{"formula": "CuAu-type In0.5Ga0.5As", "xc": "PBEsol", "average volume per atom [Å3/atom]": 25.4}
{"formula": "Al5RhMoW", "sg": "#123", "xc": "PBE", "average volume per atom [Å3/atom]": 15.1}
{"formula": "gallium", "sg": "#64", "xc": "PBE", "average volume per atom [Å3/atom]": 20.6, "measured": "volume = 19.47 Å³/atom (diffraction)"}
{"formula": "Ga2InAs3", "sg": "#119", "xc": "PBEsol", "average volume per atom [Å3/atom]": 24.5}
{"formula": "alpha-Sn", "sg": "Fd-3m", "xc": "GFN1-xTB (tight binding)", "average volume per atom [Å3/atom]": 34.4, "measured": "volume = 34.19 Å³/atom (diffraction)"}
{"formula": "ordered Mg0.5Cd0.5S", "sg": "#156", "xc": "PBE", "average volume per atom [Å3/atom]": 24.6}
{"formula": "MoWC", "sg": "#160", "xc": "SevenNet-l3i5 (machine-learned potential)", "average volume per atom [Å3/atom]": 12.8}
{"formula": "magnesium germanium nitride", "sg": "#156", "case": "ε_biax = +1.6% in the (0001) plane", "xc": "WC", "average volume per atom [Å3/atom]": 12.3}
{"formula": "zincblende boron phosphide", "sg": "#216", "xc": "r2SCAN+D4", "average volume per atom [Å3/atom]": 11.5, "measured": "volume = 11.68 Å³/atom (diffraction)"}
{"formula": "rocksalt lanthanum monosulfide", "sg": "#225", "case": "ε_biax = +1% in the (001) plane", "xc": "PET-MAD-S 1.6 (machine-learned potential)", "average volume per atom [Å3/atom]": 26.0, "measured": "unstrained LaS (Fm-3m): volume = 25.08 Å³/atom (diffraction)"}
{"formula": "B3 aluminium phosphide", "case": "+2% uniaxial strain parallel to [001]", "xc": "PET-OMAD-S (machine-learned potential)", "average volume per atom [Å3/atom]": 20.6}
{"formula": "InGa2P3", "sg": "#156", "xc": "PET-MAD-S 1.6 (machine-learned potential)", "average volume per atom [Å3/atom]": 22.0}
{"formula": "GaYN2", "sg": "#115", "case": "at p = 7.5 GPa", "xc": "PET-MAD-S 1.6 (machine-learned potential)", "average volume per atom [Å3/atom]": 13.9}
{"formula": "Bi2O2Se", "sg": "I4/mmm", "case": "+2.25% biaxial strain in the (001) plane", "xc": "PBE+D4", "average volume per atom [Å3/atom]": 19.1, "measured": "unstrained Bi2O2Se (I4/mmm): volume = 18.49 Å³/atom (diffraction)"}
{"formula": "cubic lithium sulphide", "case": "-3% uniaxial strain parallel to [111]", "xc": "PBE", "average volume per atom [Å3/atom]": 15.2, "measured": "unstrained Li2S (Fm-3m): volume = 15.62 Å³/atom (diffraction)"}
{"formula": "ZnK4As2", "sg": "#166", "case": "at p = 0.5 GPa", "xc": "r2SCAN", "average volume per atom [Å3/atom]": 35.4, "measured": "ZnK4As2 (R-3m) at ambient pressure: volume = 36.67 Å³/atom (293 K, diffraction)"}
{"formula": "Co2YGe2", "sg": "#139", "xc": "PBEsol", "average volume per atom [Å3/atom]": 15.3}
{"formula": "B2 YMg", "case": "+1.6% uniaxial strain parallel to [110]", "xc": "MEAM (force field)", "average volume per atom [Å3/atom]": 26.8, "measured": "unstrained YMg (Pm-3m): volume = 27.20 Å³/atom (diffraction)"}
{"formula": "SnPb2STe2", "sg": "#164", "xc": "LDA", "average volume per atom [Å3/atom]": 28.9}
{"formula": "wurtzite beryllia", "sg": "#186", "case": "at p = 20 GPa", "xc": "PET-OMat-S (machine-learned potential)", "average volume per atom [Å3/atom]": 6.5, "measured": "BeO (P63mc) at ambient pressure: volume = 6.90 Å³/atom (diffraction)"}
{"formula": "full-Heusler SnNi2Hf", "sg": "#225", "xc": "MS2", "average volume per atom [Å3/atom]": 14.8, "measured": "volume = 15.19 Å³/atom (diffraction)"}
{"formula": "cubic zinc(II) selenide", "case": "ε_biax = -1.5% in the (001) plane", "xc": "PET-MAD-S 1.6 (machine-learned potential)", "average volume per atom [Å3/atom]": 22.4, "measured": "unstrained ZnSe (F-43m): volume = 22.55 Å³/atom (diffraction)"}
{"formula": "NbTaTi2C4", "sg": "#123", "xc": "r2SCAN", "average volume per atom [Å3/atom]": 10.7}
{"formula": "ordered Mg0.5Zn0.5Se", "sg": "#156", "xc": "revPBE", "average volume per atom [Å3/atom]": 26.8}